Computed values

Compound; Symmetry; Case; Method; Remark; Result; measured
tetragonal ordered BaIn2.5Ga1.5; No. 115; neutral Ga vacancy (V_{Ga}) (4-fold site), 30-atom supercell, elemental reference states; r²SCAN+SOC; doubtful: it includes the strain energy of another functional's geometry; formation enthalpy 0.5 eV; -
monoclinic copper(III) fluoride (CuF3); No. 12; 2D form, number of layers: 1; r²SCAN+D3(BJ); -; largest on-site spin moment 1.205 Bohr magnetons; -
HfTiO4; Pnc2; neutral Hf-on-Ti antisite, 24-atom cell, from the pure elements; r²SCAN; -; formation enthalpy -1.2 eV; -
SrMnGe; P4/nmm; (100) surface, 7.9 Å film; HSE; doubtful; WF 2.9 eV; -
hexagonal Mn3Ge; No. 194; substitutional Ag on the Ge site (Ag_{Ge}), with 16.7% silver; GGA-PBEsol; -; "density of states N(E) averaged over approximately E_F ± 0.4 eV 1.281 states/eV per atom; spin polarisation near the Fermi level 43.58 %; total magnetic moment per cell 22.04 Bohr magnetons; largest on-site spin moment 1.436 Bohr magnetons"; -
cubic V4CuTe8; No. 216; (001) slab, thickness t = 5.4 Å; r²SCAN; -; theoretical energy gap 0.0 eV; -
tetragonal MoCuAl4; No. 123; (101) slab, thickness t = 6.7 Å; GGA-PBEsol; doubtful: the cells may differ in a second way, such as a distortion that only some of them made, so their differences needn't come from the stated change; specific surface energy 1.1 J/m^2; -
monoclinic lanthanum diantimonide (LaSb2); No. 14; (010) slab, thickness t = 3.6 Å; HISS; doubtful: it includes the strain energy of another functional's geometry; specific surface energy 0.7 J/m^2; -
Pb2SnSTe2; P3m1; (11-20) surface, 8.8 Å film; HISS; -; theoretical energy gap 1.6 eV; -
zinc-blende CdSe; F-43m; -; GGA-PBEsol; -; cell volume per atom 28 Å^3/atom; CdSe (P63mc): volume = 28.05 Å³/atom (diffraction)
monoclinic ordered La2Br2.5Cl0.5; No. 12; (010) slab, thickness t = 8.0 Å; WC; doubtful: it includes the strain energy of another functional's geometry; specific surface energy 0.6 J/m^2; -
tetragonal ordered LaPd2As1.5P0.5; No. 115; substitutional Au on the Pd site (Au_{Pd}) (site 1 of 3), 1-in-16 replacement; AM05; doubtful: it includes the strain energy of another functional's geometry; ΔE_sub 0.8 eV; -